Calculations on triclinic Ba2OHI (space group P-1) (P-1 order with 43% unlike pairs) with MACE-MPA-0 (machine-learned potential) yield a formation energy from the elements of -1.9 eV atom⁻¹. With rVV10, we obtain for C12H8AgN5O3 (space group C2) a formation energy from the elements of -0.1 eV atom⁻¹. With r2SCAN, we obtain for orthorhombic manganese(II) sulfate (space group Cmcm) a cell parameter a of 5.280 Å, a b lattice parameter of 8.050 Å, a unit cell dimension c of 6.780 Å, a calculated density of 3.480 g/cm3, an average nearest-neighbor distance of 1.577 Å and a minimum distance from O to its nearest neighbors of 1.457 Å. Measurements on MnSO4 (Cmcm) find a = 5.267, b = 8.046, c = 6.848 Å (diffraction, on the paper's own axes) and a density of 3.47 g/cm³ (α, X-ray density, from lattice constants). Calculations on hexagonal Hf2Rh2GaAl (space group P-6m2) with PBEsol yield a lowest optical phonon frequency at Γ (imaginary shown as negative) of 45.70 1/cm. With r2SCAN, we obtain for monoclinic HgZnSe2 (space group Cm) (Cm order with 54% unlike pairs) a direction-averaged hole mass mh (harmonic mean) of 0.117 m_0. Calculations on Y5HfN6 (space group C2/m) (at 5 GPa) with MACE-MPA-0 (machine-learned potential) yield a mean atomic volume of 14 Å3/atom. With PBEsol, we obtain for monoclinic Lu2ScAlO6 (space group C2/m) (-3% uniaxial strain along [010]) a lowest optical phonon frequency at Γ (imaginary shown as negative) of -65.15 1/cm, an ε∞ (isotropic average) of 4.544 and a n∞ (orientational average) of 2.132. Calculations on triclinic manganese hexafluorotitanate (space group P-1) with HSEsol yield a mean atomic volume of 15 Å3/atom. With HSE06@PBE, we obtain for trigonal K3Cl2Br (space group P-3m1) a theoretical band gap of 5.8 eV. Calculations on MnCo2Ge (space group Fm-3m) (-0.8% biaxial strain in the (001) plane) with PBEsol yield a mean atomic volume of 11 Å3/atom. With HSE06, we obtain for tetragonal Pb3ZrTi2O9 (space group P4/mmm) (at 1.5 GPa) a theoretical band gap of 2.8 eV. With LDA, we obtain for trigonal VWS2Se2 (space group P-3m1) a net spin moment of 0.0 μB/atom. With optB88-vdW, we obtain for cubic molybdenum dioxide (space group Pa-3) (+3.6% shear strain between [001] and [110]) an average DOS within approximately ±0.4 eV of the Fermi level of 0.498 states/eV per atom, a spin polarisation in the vicinity of the Fermi level of 21.93 % and a largest single-site spin moment (m_max) of 1.619 Bohr magnetons. With HSE06+BSE, we obtain for monoclinic magnesium metagermanate (space group P21/m) (at 1 GPa) a lowest direct exciton binding energy of 0.707 eV, an optical gap (lowest bright exciton) of 4.693 eV and a real part of the complex refractive index at 589 nm with excitonic effects of 1.803. In experiments on MgGeO3 (phase not stated) at ambient pressure, the refractive index is 1.759 (at 589 nm, greatest principal value). Calculations on orthorhombic Al2GaPAs2 (space group Imm2) with PBEsol yield a distance from aluminum to the furthest atom in its first coordination sphere of 2.459 Å. Calculations on CaPd2SiP (space group I4mm) (+1% uniaxial strain along [100]) with HSE06 yield an average DOS within approximately ±0.2 eV of the Fermi level of 0.306 states/eV per atom. With r²SCAN+rVV10, we obtain for tetragonal Lu3PdNi2 (space group P4/mmm) (-1% biaxial strain in the (100) plane) an average DOS within approximately ±0.2 eV of the Fermi level of 0.557 states/eV per atom, a strain energy per atom of 1.923 meV atom⁻¹ and an average of the two in-plane principal stresses (tension taken as positive) of -1.772 GPa. Calculations on trigonal TiPt2S5Se (space group P3m1) (+2% biaxial strain in the (0001) plane, other dimensions held) with M06-SX yield a theoretical Eg^dir of 1.239 eV. Calculations on monoclinic Mn5Fe (space group Cm) (+0.8% biaxial strain in the (100) plane) with HSEsol yield a theoretical band gap of 0.0 eV. Calculations on C6Cl4F8N2O6 (space group P-1) with rVV10 yield an electron effective mass of 3.23 m_0. With PBEsol, we obtain for rhombohedral MgSnCl6 (space group R-3) a theoretical Eg^dir of 2.290 eV. With r2SCAN, we obtain for orthorhombic TaPb2 (space group Fddd) a cell parameter a of 5.860 Å, a b lattice parameter of 9.987 Å, a unit cell dimension c of 19.86 Å, a calculated density of 13.61 g/cm3 and an average nearest-neighbor distance of 2.948 Å. With PBEsol, we obtain for TaZnPd6 (space group P-6m2) a formation energy from the elements of -0.4 eV atom⁻¹. With vdW-DF-cx, we obtain for Zr2CrAg (space group P4/mmm) (-1% biaxial strain in the (001) plane) an average DOS within approximately ±0.2 eV of the Fermi level of 1.035 states/eV per atom and an average Fermi velocity of 3.005 10⁵ m/s.